Computed values

In experiments on PbHfO3 (perovskite, Pbam), the band gap is 3.4 eV (optical measurement). PBE+rVV10L gives PbHfO₃ (lead hafnium oxide) [P4mm] a computed band gap of 2.25 eV.
PBE gives SmCo₆Sn₆ [P6/mmm] a lattice constant a of 5.404 Å and a lattice constant c of 8.613 Å.
r²SCAN predicts that NaFeAs₃O₉ [P6̄c2] has a net magnetic moment of 0.00 μB per atom.
PET-OMat-S (machine-learned potential) predicts that Lu2CuGa8 [P4/mmm] has a volume of 18.3 Å³ per atom.
PBE predicts that WHg₃ [I4/mmm] has a formation energy of 0.94 eV per atom.
As measured, GaSe (P-6m2) has a formation enthalpy of -159 kJ/mol (298 K). LDA predicts that 2H epsilon-gallium monoselenide has a formation energy of -0.55 eV per atom.
In experiments on ScAuGe (P63mc), the volume is 18.34 Å³/atom (diffraction). r²SCAN gives ScAuGe [P6₃mc] a volume of 18.7 Å³ per atom.
PBEsol gives CsRbZrBr3I3 [C2] a mean distance from the Zr site to its 6 nearest neighbours of 2.736 Å.
PBE gives In2GaSb3 [P3m1] (-3% uniaxial strain along [0001]) a volume of 34.1 Å³ per atom.
LDA predicts that Mg₂CuZnO₄ [P4/mmm] (at the lattice parameters of Mg₂CdZnO₄) has a density of states within about 0.2 eV of the Fermi level of 0.200 states/eV per atom and a largest spin moment on one atom of 0.000 μB.
PBEsol+D3 gives Ba2STe [R-3m] (+1.5% biaxial strain in the (0001) plane) a volume of 36.4 Å³ per atom.
LDA predicts that YSc2N3 [P4/mmm] has a formation energy of -2.18 eV per atom.
When SiC (F-43m) is measured, the hole mass is 0.45 m_e (3C). PW91 predicts that 3C-carborundum has a hole mass (harmonic mean over directions) of 0.491 m_e.
rev-vdW-DF2 gives Sn₃GeSe₄ [Pm] a mean electron effective mass of 0.20 electron masses.
In the lab, BaSe (Fm-3m) shows a band gap of 3.58 eV. GW (G₀W₀@PBE) predicts that NaCl-type barium monoselenide has a computed band gap of 2.98 eV.
PBE predicts that Ta₃NbO₁₀ [Pm] (ε_[010] = +1%, uniaxial) has a computed smallest direct gap of 2.164 eV.